At the DFT-PBE level, L12 ScPt3 (Pm-3m, cubic) shows an atomic volume of 16.1 Å³ per atom. In the lab, it shows a volume of 15.45 Å³/atom (diffraction). At the DFT-PBEsol level, orthorhombic ordered Ge0.5Si0.5O2 (Cmmm, orthorhombic) (+1% uniaxial strain along [100]) shows an atomic volume of 8.8 Å³ per atom. At the DFT-PBE level, GaAlAsSb (R3m) shows an atomic volume of 27.0 Å³ per atom. At the SevenNet-0+D3(BJ) (machine-learned potential) level, hexagonal Co3 O8 Zn2 (P63mc, hexagonal) (+0.5% biaxial strain in the (0001) plane) shows an atomic volume of 9.9 Å³ per atom. According to DFT (LDA), tetragonal hafnium oxide (P42/nmc, tetragonal) has an atomic volume of 10.6 Å³ per atom. In the lab, HfO2 (P21/c) shows a volume of 11.53 Å³/atom (diffraction). At the PBE+D3 level, tetragonal O2 Sn1 Zn1 (P4mm, tetragonal) shows an atomic volume of 17.1 Å³ per atom. At the MACE-MPA-0 (machine-learned potential) level, orthorhombic Nb1 S5 Ta1 (Pmm2, orthorhombic) shows an atomic volume of 22.8 Å³ per atom. At the PET-MAD-S 1.6 (machine-learned potential) level, HfSiC2 (P63mc) shows an atomic volume of 13.1 Å³ per atom. According to DFT-PBE, orthorhombic ordered HfSn0.5Ge0.5O4 (Immm, orthorhombic) has an atomic volume of 12.0 Å³ per atom. According to DFT-PBE, tetragonal Bi1 Fe1 O6 Pb2 (P4/mmm, tetragonal) has an atomic volume of 14.7 Å³ per atom. At the DFT-PBEsol level, calcite-type vanadium borate (R-3c, rhombohedral) (+2.4% biaxial strain in the (0001) plane) shows an atomic volume of 9.0 Å³ per atom. In experiments on unstrained VBO3 (R-3c), the volume is 8.64 Å³/atom (diffraction). At the rigid-ion Morse (force field) level, t-zirconia (+0.75% biaxial strain in the (110) plane) (remark: doubtful) shows an atomic volume of 11.1 Å³ per atom. In the lab, unstrained ZrO2 (P42/nmc) shows a volume of 11.16 Å³/atom (diffraction). According to PBE+D3(BJ), monoclinic Hf1 Pt1 Se4 (P2/m, monoclinic) (at 2 GPa) has an atomic volume of 21.3 Å³ per atom. At the DFT-PBEsol level, monoclinic ordered PdTe0.5Se1.5 (P21, monoclinic) shows an atomic volume of 20.4 Å³ per atom. According to DFT-PBEsol, tetragonal Ca2 Nb1 O6 Sc1 (P4/mmm, tetragonal) has an atomic volume of 12.7 Å³ per atom. At the DFT-PBEsol level, orthorhombic silica (Cmce, orthorhombic) shows an atomic volume of 17.5 Å³ per atom. In the lab, SiO2 (P3121) shows a volume of 12.62 Å³/atom (diffraction). At the rev-vdW-DF2 level, orthorhombic As4 Hf1 Ir3 Rh3 (Amm2, orthorhombic) (+1% biaxial strain in the (100) plane) shows an atomic volume of 16.0 Å³ per atom. According to LAK, orthorhombic ordered Sn0.5Si0.5 (Pmma, orthorhombic) has an atomic volume of 28.1 Å³ per atom. According to PET-OMAD-S (machine-learned potential), Sc5GaN6 (C2/m) has an atomic volume of 10.9 Å³ per atom. At the PBE+D3(BJ) level, monoclinic As1 Cd2 P1 Te6 (Cm, monoclinic) shows an atomic volume of 30.5 Å³ per atom. According to DFT-PBE, B2 CoFe has an atomic volume of 11.5 Å³ per atom. Experimentally, it has a volume of 11.66 Å³/atom (diffraction). According to GFN1-xTB (tight binding), orthorhombic Al1 B3 N3 P1 (Imm2, orthorhombic) (at 4.5 GPa) has an atomic volume of 10.2 Å³ per atom. At the DFT-PBEsol level, rhombohedral In1 Mo6 S8 (R-3, rhombohedral) shows an atomic volume of 17.9 Å³ per atom. According to DFT-PBE, monoclinic copper pyrovanadate (C2/m, monoclinic) has an atomic volume of 15.6 Å³ per atom. In experiments on Cu2V2O7 (Fdd2), the volume is 12.67 Å³/atom (diffraction).